Computed values

crystal & space group & case & experiment & theory & remark & result \\
\hline
Cl6CsI & R-3m & chlorine-site selenium (Se_Cl), 1 in every 24 substituted & - & MVS & - & net spin magnetic moment per cell 1.001 Bohr magnetons; highest spin magnetic moment among all atomic sites 0.325 Bohr magnetons \\
BFe3 & Pnma & (0 1 0) facet, d_slab = 13.0 Å & - & PBEsol & - & computed energy band gap 0.00 eV \\
Au2CaGaGe & P4/nmm & neutral germanium monovacancy (V_Ge), 30-atom simulation cell & - & HSE06 & - & density of electronic states g(E) within roughly 0.4 eV on either side of the Fermi level 0.358 states/eV per atom \\
monoclinic AsFeO4 & - & (0 1 0) facet, d_slab = 12.2 Å & - & HISS & not the ground state & magnetization M 0.83 μB/atom \\
Ca2Pd6Sn & P-3m1 & (0001) facet, d_slab = 6.0 Å & - & HSE06 & doubtful: it includes the strain energy of another functional's geometry & surface energy γ 0.80 J m-2 \\
CuIrSc2 & P4/mmm & neutral scandium-on-iridium antisite (Sc_Ir), 32-atom simulation cell & - & r2SCAN+rVV10 & - & density of electronic states g(E) within roughly 0.4 eV on either side of the Fermi level 0.632 states/eV per atom \\
TiNb2N3 & P-6m2 & C substituting for N (next to 6 Nb), 1 in 12 & - & PET-OMat-S (machine-learned potential) & - & substitutional energy 1.70 eV \\
Fe15Ni & Pm-3m & neutral iron monovacancy (V_Fe) (site 1 of 4), 32-atom simulation cell & - & r²SCAN & doubtful & net spin magnetic moment per cell 79.72 Bohr magnetons \\
Cu2HfP2 & P-3m1 & - & - & HSE06 & doubtful: it includes the strain energy of another functional's geometry & E_form -0.72 eV per atom \\
TiP2S6 & R3 & sheet, 1 layer & - & HSE06+D3 & - & cleavage energy Ecl 0.20 J m-2 \\
Ru3Sb2Ti2 & R3m & antimony-site bismuth (Bi_Sb) (11-fold site), 1 in every 14 substituted & - & B3LYP & - & computed widest band gap in the vicinity of the Fermi level 1.489 eV; computed energy gap between occupied and unoccupied states 1.489 eV \\
Pd2Ta & I4/mmm & - & - & optB88-vdW & - & E_form -0.44 eV per atom \\
L12 Ni3Sn & - & - & Ni3Sn (P63/mmc): band gap = 0 eV (a metal, no gap) & rSCAN & - & computed energy band gap 0.00 eV \\
Ca2CsKSb2 & P4mm & - & - & PBEsol & - & hole conductivity effective mass (directional harmonic mean) 0.857 m_e \\
Nb2Ru3Y & P4/mmm & - & - & PBEsol & - & density of electronic states g(E) within roughly 0.2 eV on either side of the Fermi level 0.900 states/eV per atom; Hill shear modulus 60.67 GPa; E_Hill 162.3 GPa; elastic stiffness c11 295.1 GPa; elastic stiffness c12 118.6 GPa; elastic stiffness c13 126.9 GPa \\
Cd6S2Se3Te & P31m & (10-10) facet, d_slab = 6.4 Å & - & TM & doubtful: it includes the strain energy of another functional's geometry & surface energy γ 0.38 J m-2 \\
N7Ti3Zr4 & P-1 & neutral zirconium-on-titanium antisite (Zr_Ti) (site 1 of 2), 28 atoms per supercell, pure elements as reference & - & r2SCAN+SOC & doubtful: it includes the strain energy of another functional's geometry & energy of formation 0.04 eV \\
CdPb5S6 & C2/m & - & - & HSE06 & - & Debye temperature (elastic) 217.9 K \\
Al4Ru5Ti & P4/mmm & (1 1 0) facet, d_slab = 8.5 Å & - & r²SCAN & - & E_vac − EF 4.70 eV \\
CoF6Sn & R-3 & - & - & HSE06 & - & computed widest band gap in the vicinity of the Fermi level 4.102 eV; computed energy gap between occupied and unoccupied states 4.102 eV; highest spin magnetic moment among all atomic sites 2.795 Bohr magnetons \\
P5Sb & Cm & phosphorus-site tellurium (Te_P) (site 2 of 5), 1 in every 30 substituted & - & PBEsol+D3(BJ) & doubtful: it includes the strain energy of another functional's geometry & substitutional energy 0.10 eV \\
tetragonal zircon BiO4V & I4_1/amd & bismuth-site erbium (Er_Bi), 1 in every 6 substituted & - & r²SCAN & - & net spin magnetic moment per cell 3 Bohr magnetons; highest spin magnetic moment among all atomic sites 2.898 Bohr magnetons \\
MoPt7 & I4/mmm & neutral Mo vacancy, 40-atom cell & - & HSE06 & - & density of electronic states g(E) within roughly 0.4 eV on either side of the Fermi level 0.825 states/eV per atom \\
Co5Mn & P4/mmm & (1 1 0) facet, d_slab = 6.9 Å & - & PBEsol & - & surface energy γ 3.13 J m-2 \\